Simulation summary

dolomite CaMg(CO₃)₂
functional: optB88-vdW
average volume per atom: 10.7 Å³/atom
observed: volume 10.69 Å³/atom (diffraction)

ilmenite FeTiO3 in R-3
functional: BLYP
net spin moment: 0.80 μB/atom

CsCl-type CsI in #221
functional: AM05
longitudinal sound velocity: 1.97 km s⁻¹
S-wave velocity VS: 1.13 km s⁻¹
T_Debye: 101 K
observed: longitudinal speed of sound 2.212 km/s (CsCl structure, polycrystal, derived from elastic constants and density, VRH average), transverse speed of sound 1.276 km/s (CsCl type, 286 K, Hill average from single-crystal constants, ultrasonic pulse), Debye temperature 116.4 K (CsCl type, 286 K, from elastic constants, Hill average from single-crystal constants, ultrasonic pulse)

Hg₃Se₂Br₂ in #12
functional: AM05
lattice parameter along the a axis: 18.682 angstrom
b: 9.515 angstrom
unit-cell parameter c: 9.651 angstrom
unit-cell angle β: 90.59 deg
observed: a = 17.529, b = 9.408, c = 9.775 Å (on the paper's own axes)